compound & symmetry & system & theory & remark & cell volume per atom [A^3/atom] & expt. \\
\hline
OsVLiSi & F$\bar{4}$3m, cubic & - & vdW-DF-cx & - & 12.6 & - \\
PbLi$_2$Te$_3$ & Imm2, orthorhombic & - & DFT-PBEsol & - & 32.3 & - \\
CoSi & C2/m, monoclinic & - & DFT-r2SCAN & - & 10.6 & - \\
Hg$_3$Mg$_2$STe$_4$ & R3m, rhombohedral & - & vdW-DF-cx & - & 32.0 & - \\
GaCoTi$_2$ & F$\bar{4}$3m, cubic & - & DFT-PBEsol & - & 13.7 & - \\
Hg$_2$Cd$_4$Se$_2$TeS$_3$ & C2, monoclinic & - & DFT-PBEsol & doubtful: it relaxed to a cell whose proportions differ from the given one's by over 8% & 27.5 & - \\
ZrMo2O8 & C2/c & -0.75% uniaxial strain along [001] & PET-OMAD-S (machine-learned potential) & - & 12.9 & unstrained ZrMo2O8 (C2/c): volume 13.00 Å³/atom (diffraction) \\
GaIn$_3$Sc$_3$N$_7$ & R3m, rhombohedral & - & MACE-MPA-0 (machine-learned potential) & - & 11.9 & - \\
Au6Pd & P4/mmm & - & SevenNet-l3i5 (machine-learned potential) & - & 19.2 & - \\
TiGeO4 & C2/m & - & DFT-r2SCAN & - & 10.9 & - \\
Li2ScGaS4 & I-4 & - & AM05 & - & 21.7 & - \\
D019 SnTi$_3$ & - & - & r2SCAN+rVV10 & - & 17.7 & - \\
Ba2NF & R-3m & +1.6% biaxial strain in the (0001) plane & DFT-r2SCAN & - & 23.3 & - \\
AlTiSc$_2$C & P4/mmm, tetragonal & - & r2SCAN+SOC & - & 16.9 & - \\
cubic perovskite NiSrO$_3$ & - & - & PBEsol+U & doubtful & 10.9 & - \\
AlAg$_2$BS$_4$ & I$\bar{4}$, tetragonal & - & PET-OMat-S (machine-learned potential) & - & 18.9 & - \\